Crystal	Space group	Case	Method	Result	lab value
tetragonal Be1 Cu2 Ge1 S4	I4̄	-	rev-vdW-DF2	strong-absorption edge at α = 10 × 10⁴ cm⁻¹ 1.613 eV; 589 nm reflectivity 26.52 %; real part of the complex refractive index at 589 nm 2.679; optical extinction coefficient at a wavelength of 589 nm 1.024; real part of the complex refractive index at 193 nm 2.550; optical extinction coefficient at a wavelength of 193 nm 1.631	-
hexagonal scandium palladium germanide ScPd₆Ge₂	P6̄2m	using the ScPd₆Sn₂ cell parameters	r2SCAN-L	near-Fermi-level density of states (DOS, window half-width ≈ 0.2 eV) 0.341 states/eV per atom	-
orthorhombic C4 Ge3 Si3	Imm2	shear strain of +2.25% between the [010] and [100] directions	PBEsol	near-Fermi-level density of states (DOS, window half-width ≈ 0.2 eV) 0.136 states/eV per atom; strain energy 1.364 meV/atom; shear stress σs 1.527 GPa	-
tetragonal Cu1 Eu1 F1 S1	P4/nmm	under uniaxial strain of +2% in the [001] direction	PET-OMat-S (machine-learned potential)	volume per atom 16.8 Å^3/atom	unstrained Cu1 Eu1 F1 S1 (P4/nmm): volume 16.85 Å³/atom (diffraction)